First-principles data

C3N3Ti5V (P3m1) | r²SCAN+SOC | cell volume per atom: 10 Å^3/atom
AgBaSTe2Y (Cmcm) | GGA-PBEsol | hole effective mass (harmonic mean over directions): 0.302 mₑ | Hill-averaged shear modulus G_H: 28.37 GPa | modulus of elasticity (Hill average): 71.04 GPa | maximum zone-centre phonon frequency ω_max of the modelled cell: 242.5 cm^-1 | ν (Hill average): 0.252 | isotropic aggregate V_P: 3.730 km s⁻¹
As3Cu2PY2Zn2 (Cm) | HISS | cell volume per atom: 19 Å^3/atom
LaNi3Rh2 (Cmmm) | DFT-LDA (remark: doubtful: it includes the strain energy of another functional's geometry) | formation energy from the elements: -0.3 eV per atom
hawleyite (cadmium sulfide), +3% equibiaxial strain in (111), other strain components zero | PET-MAD-S 1.6 (machine-learned potential) | strain energy E_s: 18.82 meV atom⁻¹ | direction-averaged in-plane stress σ_ip (positive for tension): 3.690 GPa
AlBa6GaO10 (I-42m) | GGA-PBEsol | cell volume per atom: 17 Å^3/atom
C2PTi3 (P63/mmc) | GGA-PBEsol | ρ(300 K): 31 μΩ·cm
hexagonal diamond silicon, -0.75% (0001) biaxial strain | EDIP (force field) | cell volume per atom: 20 Å^3/atom; vs experimental value: unstrained Si (Fd-3m): volume 20.02 Å³/atom (diffraction)
Al3GaO8Zn2 (R-3m), +2.4% equibiaxial strain in (0001), other strain components zero | r²SCAN | calculated E_gap: 3.9 eV
AgFO4SZn (C2/c) | r²SCAN+D3(BJ)-ATM (remark: doubtful) | hole effective mass (harmonic mean over directions): 6.468 mₑ
CuGeNb2 (P4/mmm) | r²SCAN | formation energy from the elements: -0.2 eV per atom
Cr2La2O3Se2 (I4/mmm) | r²SCAN (remark: not the ground state) | mean density of states in a window of roughly ±0.2 eV centred on E_F: 0.259 states/eV per atom | spin polarization around the Fermi energy: 100 % | highest spin magnetic moment among all atomic sites: 3.297 μ_B
AsGa3InSb3 (Pmm2), ε = +1.5% along [100], all other strain components zero | r²SCAN | calculated E_gap: 0.0 eV
Rh2Ni4AlGe5 (I4/mmm) | GGA-PBEsol (remark: without LO-TO splitting) | ω_max(Γ): 303 cm^-1
LiMgNaTe2 (P3m1) | r²SCAN | m_e*: 0.21 mₑ
rubidium hexachlorozirconate (P-3m1) | r²SCAN-L | cell volume per atom: 28 Å^3/atom; vs experimental value: Rb2ZrCl6 (Fm-3m): volume 29.29 Å³/atom (diffraction)
Hf2MoSe8Zr (C2/m) | r²SCAN+rVV10 (remark: not the ground state) | spin polarization around the Fermi energy: 75.28 %
K3SeTaTe3 (R3m), +0.8% [1-100] uniaxial strain | MACE-MPA-0 (machine-learned potential) | strain energy E_s: 0.079 meV atom⁻¹ | axial stress under uniaxial loading (tensile positive): 0.088 GPa
BiS2Sc3Te4 (R3m) | r²SCAN+D3(BJ) | mass density: 5.417 g/cm3 | average nearest-neighbor distance: 2.780 angstrom | unit-cell edge length a: 4.065 angstrom | unit-cell edge length c: 59.01 angstrom | mean distance between the Sc site and its first-shell neighbors: 2.840 angstrom
Mg2O8Sb2Sr (R-3) | AM05 | m_e*: 0.35 mₑ
AlGaSSe (P3m1) | PBEsol+D3(BJ) | lowest optical phonon frequency at Γ (imaginary shown as negative): 71.51 cm^-1
Cl6CsInKLu (R3), lattice parameters set to CsKScInCl6 values | r²SCAN (remark: without LO-TO splitting) | ω_max(Γ): 282 cm^-1
NbSe7TeW3 (P3m1) | DFT-LDA | mean density of states in a window of roughly ±0.4 eV centred on E_F: 0.256 states/eV per atom
TiPS (Immm) | r²SCAN | calculated E_gap: 0.0 eV